First-principles data

| crystal | symmetry | system | method | remark | result | experiment |
|---|---|---|---|---|---|---|
| Pd2AuBi4 | R-3m | (10-11) slab, film thickness 7.8 Å | mBEEF | - | electronic DOS in a window of about ±0.2 eV centered on the Fermi energy 0.333 states/eV per atom | - |
| CsNaZnS2 | - | thin (001)-oriented layer, thickness: approx. 8 Å, indexing: ordered cell | HSE | - | EA 1.94 eV | - |
| BaAuIn3 | I4mm | neutral In vacancy (5-fold site), 25-atom cell, from the pure elements | r²SCAN | - | E_f 1.37 eV | - |
| gamma-MnO2 | C2/m | (001) surface, 15.0 Å film | HISS | not the ground state | calculated VBM–CBM gap 2.37 eV | bulk MnO2 (P42/mnm): band gap 0.26 eV (powder) |
| Sr3FeN3 | P63/m | Y-on-Sr substitution, 1-in-12 replacement | r²SCAN | - | energy of substitution -0.96 eV | - |
| AuCu2Zn | I4/mmm | (100) slab, film thickness 3.8 Å | r²SCAN | - | surface energy 1.38 J m-2 | - |
| TaCo | Cmcm | (010) slab, film thickness 12.4 Å | r2SCAN+rVV10 | - | vacuum work function 3.98 eV | - |
| NbRhAs2 | Pnma | Co substituting for Rh, 1 in 8 | r²SCAN | - | electronic DOS in a window of about ±0.4 eV centered on the Fermi energy 0.489 states/eV per atom | - |
| SrNi2F6 | P-31m | (11-20) slab, film thickness 10.4 Å | WC | - | ionization potential (IP) 5.68 eV | - |
| Ba2NiPtO6 | P3m1 | - | LMBJ | - | calculated VBM–CBM gap 1.72 eV | - |
| HfCo2Ga5 | I4/mmm | (100) surface, 9.8 Å film | GGA-PBEsol | - | surface energy 1.76 J m-2 | - |
| tetragonal ZnV2O4 | - | Cu-on-Zn substitution, 1-in-4 replacement | GGA-PBEsol | not the ground state; doubtful: the cell isn't fully relaxed | energy of substitution 1.02 eV | - |
| CoNi3Si8 | Cmmm | - | LDA | - | electronic DOS in a window of about ±0.4 eV centered on the Fermi energy 0.221 states/eV per atom | - |
| CaCu4As2 | R-3m | Zn-on-Cu substitution (next to 4 As and 6 Cu), 1-in-16 replacement | GGA-PBEsol | - | energy of substitution 0.11 eV | - |
| Pd5Se4 | P21/c | - | PET-OMAD-S (machine-learned potential) | - | ΔE_f -0.30 eV atom⁻¹ | - |
| Ti3SnC | C2/m | - | optB88-vdW | - | electronic DOS in a window of about ±0.4 eV centered on the Fermi energy 0.998 states/eV per atom | - |